At the DFT (PBE) level, tetragonal ordered W₀.₇₅Mo₀.₂₅O₃ [P4] shows a volume of 14.2 A^3/atom.
According to DFT (PBE), cubic aluminum [Im-3m] has a volume of 16.9 A^3/atom. In the lab, Al (Fm-3m) shows a volume of 16.41 Å³/atom (diffraction).
At the DFT (PBEsol) level, CuFe [P-6m2] (-2% biaxial strain in the (10-10) plane) shows a volume of 11.0 A^3/atom.
At the PW91 level, trigonal GeSi₂ [P3m1] (-1% uniaxial deformation along [0001]) shows a volume of 21.3 A^3/atom.
At the DFT (LDA) level, hexagonal boron nitride (under 4.5 GPa pressure) shows a volume of 8.0 A^3/atom. As measured, BN (P63/mmc) at ambient pressure has a volume of 9.04 Å³/atom (diffraction).
According to DFT (PBEsol), Mo [Im-3m] has a volume of 15.4 A^3/atom. As measured, it has a volume of 15.57 Å³/atom (diffraction).
According to DFT (LDA), monoclinic ordered TiS₁.₅Se₀.₅ [Cm] has a volume of 18.4 A^3/atom.
At the PBE+D3(BJ) level, hexagonal CdPbSSe [P-6m2] (under 6 GPa pressure) shows a volume of 27.5 A^3/atom.
At the SevenNet-l3i5 (machine-learned potential) level, orthorhombic PtTiSi [Pnma] shows a volume of 15.0 A^3/atom.
At the PBE+D3 level, tetragonal SnPbCa₂F₈ [P4mm] shows a volume of 16.2 A^3/atom.
At the PET-OMAD-S (machine-learned potential) level, Ti2RuFeO6 [R3] shows a volume of 9.6 A^3/atom.
According to DFT (PBEsol), Mg6AuSb [Amm2] has a volume of 21.4 A^3/atom.
At the r²SCAN+D3(BJ) level, orthorhombic Ga₃PSb₂ [Imm2] shows a volume of 25.3 A^3/atom.
At the SevenNet-0 (machine-learned potential) level, trigonal BeMgO₂ [P3m1] shows a volume of 9.5 A^3/atom.
According to DFT (r2SCAN), hexagonal FeNi [P-6m2] has a volume of 11.1 A^3/atom. Experiment gives FeNi (P4/mmm) a volume of 11.49 Å³/atom (diffraction).
According to PET-MAD-S 1.6 (machine-learned potential), C11b niobium disilicide has a volume of 14.6 A^3/atom. In experiments on NbSi2 (P6222), the volume is 14.60 Å³/atom (diffraction).
According to TPSS, monoclinic Sc₆YN₇ [C2/m] has a volume of 11.9 A^3/atom.
At the SevenNet-l3i5 (machine-learned potential) level, rhombohedral YScO₃ [R32] shows a volume of 13.4 A^3/atom.
At the PET-OMAD-S (machine-learned potential) level, cubic AlTa₃ [Pm-3n] shows a volume of 17.1 A^3/atom.
According to RPBE, orthorhombic ordered Ge₀.₂₅Si₀.₇₅ [Imm2] has a volume of 21.8 A^3/atom.
According to DFT (PBEsol), monoclinic W₃Ta₂N₅ [Cm] ((010) biaxial strain, ε = +3%) has a volume of 10.8 A^3/atom.
At the MACE-MPA-0 (machine-learned potential) level, rhombohedral ZnPd [R-3m] shows a volume of 15.0 A^3/atom. As measured, ZnPd (P4/mmm) has a volume of 14.06 Å³/atom (diffraction).
According to PBE+U, Sr3Nb2CrO9 [P-3m1] has a volume of 13.1 A^3/atom.
According to PET-MAD-S 1.6 (machine-learned potential), monoclinic ordered Ge₁.₅Si₁.₅N₄ [Pm] has a volume of 11.3 A^3/atom.
At the DFT (r2SCAN) level, MgAgSb [F-43m] (+2.4% biaxial strain in the (001) plane) shows a volume of 23.3 A^3/atom. As measured, unstrained MgAgSb (I-4c2) has a volume of 22.27 Å³/atom (diffraction).
At the PET-OMat-S (machine-learned potential) level, Mg6SnAs [Amm2] shows a volume of 22.5 A^3/atom.
According to DFT (PBE), cubic manganese metal [Im-3m] (remark: not the ground state) has a volume of 10.9 A^3/atom. Experiment gives Mn (I-43m) a volume of 12.21 Å³/atom (298 K, diffraction).
At the DFT (LDA) level, TaTiCN [R3m] shows a volume of 10.1 A^3/atom.
According to PET-MAD-S 1.6 (machine-learned potential), monoclinic AlB₃N₄ [Pm] has a volume of 7.6 A^3/atom.
According to PBE+D3(BJ), alpha-quartz GeO2 [P3221] has a volume of 13.7 A^3/atom. Experiment gives it a volume of 13.53 Å³/atom (diffraction).
According to DFT (PBE), hexagonal Na₂SeO [P-6m2] has a volume of 19.8 A^3/atom.
At the MACE-MPA-0+D3(BJ) (machine-learned potential) level, monoclinic ordered MoS₁.₅Se₀.₅ [P2₁/m] shows a volume of 18.3 A^3/atom.